DFT results

[HSE06+D3] N in Cmcm: length of lattice vector b = 6.166 Å, cell length c = 5.900 Å, ρ_calc = 1.092 g/cm3, average nearest-neighbor distance ⟨d_NN⟩ = 1.102 Å, shortest N–neighbor distance in the first coordination shell = 1.102 Å, largest N–ligand distance in the first coordination shell = 1.102 Å [expt.: N2 (cubic, Pa-3): density 1.03 g/cm³ (20 K)]
[r2SCAN+rVV10] PtAlF₆ in C2/m (remark: doubtful: two programs disagree under rVV10): length of lattice vector b = 8.176 Å
[r²SCAN] Cu₃Au₂Sn in C2/m, under biaxial strain of -2% in the (010) plane (remark: doubtful: two programs disagree under PBEsol): length of lattice vector b = 3.604 Å
[r²SCAN] Li₃PSe₄ in Pmn2₁, at 6 gigapascals (remark: doubtful: two programs disagree under PBEsol): length of lattice vector b = 6.602 Å, cell length c = 6.270 Å, ρ_calc = 3.839 g/cm3, average nearest-neighbor distance ⟨d_NN⟩ = 2.260 Å, shortest P–neighbor distance in the first coordination shell = 2.176 Å, largest P–ligand distance in the first coordination shell = 2.187 Å
[rVV10] AsP₃ in P1 (remark: doubtful): length of lattice vector b = 4.500 Å
[r2SCAN+rVV10] W₂OF₈ in C2/m: length of lattice vector b = 8.686 Å, cell length c = 6.521 Å, ρ_calc = 5.341 g/cm3, average nearest-neighbor distance ⟨d_NN⟩ = 1.881 Å, conventional unit cell angle β = 90.87 degrees, shortest F–neighbor distance in the first coordination shell = 1.833 Å
[r²SCAN] CaV₂O₆ in C2/m, under uniaxial strain of -1% in the [001] direction: length of lattice vector b = 3.644 Å, cell length c = 7.062 Å, average nearest-neighbor distance ⟨d_NN⟩ = 1.773 Å, shortest O–neighbor distance in the first coordination shell = 1.621 Å, largest O–ligand distance in the first coordination shell = 1.979 Å [expt.: CaV2O6 (C2/m): a = 10.063, b = 3.674, c = 7.04 Å (powder, synchrotron X-ray diffraction, on the paper's own axes)]
[r²SCAN] KHS in P2₁/m: length of lattice vector b = 4.930 Å, cell length c = 6.588 Å, ρ_calc = 1.726 g/cm3, average nearest-neighbor distance ⟨d_NN⟩ = 1.874 Å, conventional unit cell angle β = 100.9 degrees [expt.: a = 4.306, b = 4.91, c = 6.538 Å (4 K, neutron powder diffraction, on the paper's own axes); KHS (B22, R-3m): density 1.71 g/cm³]
[r2SCAN+D3(BJ)] AsOF in P1̄, at 8 gigapascals: length of lattice vector b = 4.403 Å, cell length c = 4.599 Å, ρ_calc = 5.010 g/cm3, average nearest-neighbor distance ⟨d_NN⟩ = 1.780 Å, shortest F–neighbor distance in the first coordination shell = 1.777 Å, largest F–ligand distance in the first coordination shell = 1.777 Å
[r²SCAN] monoclinic HfMo₂O₈ in C2/c (remark: doubtful: two programs disagree under PBEsol): length of lattice vector b = 7.883 Å [expt.: a = 11.414, b = 7.91, c = 7.439 Å (powder X-ray diffraction, on the paper's own axes)]
[r²SCAN] BaCu₄As₂ in Cmmm, at 15 gigapascals: length of lattice vector b = 14.16 Å, cell length c = 3.965 Å, ρ_calc = 8.112 g/cm3, average nearest-neighbor distance ⟨d_NN⟩ = 2.460 Å, shortest Cu–neighbor distance in the first coordination shell = 2.335 Å, volumetric change = -14.23 %
[r²SCAN] Mg₂Au₂Al in C2/m (remark: doubtful: the k-mesh, or the interpolation on it, may be too coarse): length of lattice vector b = 5.586 Å, cell length c = 4.233 Å
[r2SCAN+D3(BJ)] AsNS₂F₆ in C2/m (remark: doubtful): length of lattice vector b = 6.327 Å [expt.: a = 9.554, b = 6.597, c = 5.302 Å (single crystal, 293 K, single-crystal X-ray diffraction, on the paper's own axes)]
[HSE06+D3] SiH₃I in Cmc2₁, at 4 gigapascals: length of lattice vector b = 5.118 Å, cell length c = 9.288 Å, ρ_calc = 3.408 g/cm3, average nearest-neighbor distance ⟨d_NN⟩ = 1.664 Å, avg. NN distance at the I site (4 neighbors) = 2.698 Å
[r²SCAN] InSnF₅ in Immm (remark: doubtful: two programs disagree under PBEsol): length of lattice vector b = 7.668 Å
[r²SCAN] Ag₃HfF₇ in Cm (remark: doubtful: two programs disagree under PBEsol): length of lattice vector b = 7.586 Å
[r²SCAN] HgN₂ in C2/m (remark: doubtful: two programs disagree under PBEsol): length of lattice vector b = 5.854 Å, cell length c = 7.607 Å
[r²SCAN] GeTiO₄ in Cc (remark: doubtful): length of lattice vector b = 9.557 Å
[r²SCAN] LiAlF4 in Cmmm (remark: doubtful: two programs disagree under PBEsol): length of lattice vector b = 6.577 Å
[rVV10] GaCl in Cmcm, under uniaxial strain of +1.6% in the [001] direction (remark: doubtful): length of lattice vector b = 11.08 Å
[r²SCAN] V₂O₅ in P1̄, at 3 gigapascals: length of lattice vector b = 6.027 Å, cell length c = 7.063 Å, ρ_calc = 3.599 g/cm3, average nearest-neighbor distance ⟨d_NN⟩ = 1.685 Å, shortest O–neighbor distance in the first coordination shell = 1.579 Å, largest O–ligand distance in the first coordination shell = 2.019 Å [expt.: V2O5 (rhombic, Pmmn) at ambient pressure: density 3.357 g/cm³ (291 K)]